DFT results

HSE06 predicts that reidite (ZrSiO4) (I41/a) has a calculated direct gap Eg^dir of 6.08 eV.
r²SCAN+rVV10 predicts that BeAs2 (I4122) has a B0 of 63 GPa.
r²SCAN gives NpBi3 (I4/mmm) a cell volume per atom of 30.4 Å³ per atom.
As measured, Cr2WO6 (P42/mnm) has an ordered moment of 2.14 μB (for Cr, 4.2 K). r²SCAN gives inverse trirutile Cr2WO6 (P42/mnm) a largest atom-resolved magnetic moment of 2.36 μB, a saturation magnetic polarisation Js of 0.00 T and a FM stabilisation energy against the most favourable competing order of -23 meV per magnetic atom.
Boltzmann equation in PET-OMat, on a structure that the potential relaxed and DFT didn't predicts that Li2Cr2TiO6 (C2/m) (temperature: 300) has a ratio of coherences' conductivity κC to total lattice thermal conductivity at 300 K (Boltzmann equation, machine-learned force field) of 13.62 %, a Γ_4ph/Γ_total of heat-carrying modes (300 K, BTE, ML potential) of 24.3 %, a MFP below which phonons contribute 50% of κ_lat at 300 K (ML potential, BTE) of 16.6 nm, a BTE-calculated a-axis lattice thermal conductivity κL at T = 300 K using a machine learning potential (MLP) of 3.70 W/(m K), a κL along b at 300 K (BTE, MLIP) of 8.20 W/(m K) and a phonon thermal conductivity along the c axis at 300 K from the BTE with an ML potential of 3.31 W/(m K).
r²SCAN+rVV10 predicts that LiSr2Ge3 (Fmmm) has a formation energy per atom of -0.66 eV/atom.
r²SCAN+rVV10 predicts that TaNbB (Cmcm) has a magnetization M of 0.00 μB per atom.
In experiments on SrIn2P2 (P63/mmc), the volume is 25.86 Å³/atom (90 K, diffraction). r²SCAN predicts that SrIn2P2 (P63/mmc) has a cell volume per atom of 26.4 Å³ per atom.